Calculated properties

We ran r2SCAN+rVV10 on BiLaS₃ [#11] and found that its formation enthalpy is -1.46 eV atom⁻¹. When B19 IrW is calculated with a learned potential, at 300 K with vibrations, on a structure that the potential relaxed and DFT didn't, the V(300 K) from an ML potential including phonons is 14.79 Å³ per atom. Experimentally, it has a volume of 14.78 Å³/atom (diffraction).